Crystal  Space group  System  Theory  Remark  Result  experimental value
Hf3Si3N8  R3  on the lattice of Hf3Ge3N8  PBEsol  -  lowest zone-center optical phonon frequency (negative if imaginary) 86.75 cm-1; ε∞ (isotropic average) 6.476; direction-averaged n(0) 2.545; optical anisotropy Δn (ne − no) -0.131  -
CaSiO3 (calcium metasilicate)  Pm-3m  keeping the PbSiO3 lattice  PBE0@PBE  -  calculated E_gap 4.37 eV  -
Hf3Zr  Pmm2  -  LDA  -  DOS near EF (about ±0.2 eV) 0.830 states/eV per atom; avg. Fermi velocity vF 3.200 10⁵ m/s  -
ZnGeN2 (zinc germanium nitride)  P3m1  -  revPBE  doubtful: it includes the strain energy of another functional's geometry  formation energy per atom 0.17 eV/atom  -
SrTiO3 (STO)  P4mm  pressurized to 6 GPa  GW (G0W0 from PBE)  -  calculated E_gap 3.40 eV  SrTiO3 (perovskite, Pm-3m) at ambient pressure: band gap 3.27 eV
Co9PtNi2  P4/mmm  +4.5% (001) biaxial strain  PBEsol  -  lattice strain perpendicular to the (001) planes -5.618 %  -
Ba2SbVO6  Amm2  -  PET-OMat-S (machine-learned potential)  without LO-TO splitting  highest phonon wavenumber at q = 0 (without LO–TO splitting) 812 cm-1  -
MnRuPtCo  P4mm  -  MACE-MPA-0 (machine-learned potential)  not the ground state  formation energy per atom 0.00 eV/atom  -
HgZnTe2  P2  -  PBEsol  -  average distance from the Te site to its first coordination shell 2.741 Å  -
HgMgSeTe  P4/mmm  -  PET-OMAD-S (machine-learned potential)  -  volume per atom 24.3 Å3/atom  -
AlH3  R-3c  -1% uniaxial strain along [0001]  LDA  -  hole effective mass (harmonic mean over directions) 1.137 m_0; energy difference ΔE with respect to the unstrained lattice 0.276 meV atom⁻¹; uniaxial stress (+ tensile, − compressive) -1.150 GPa  -
CaMg2Sb2  P-3m1  -  PBEsol  -  bulk modulus K 43 GPa  -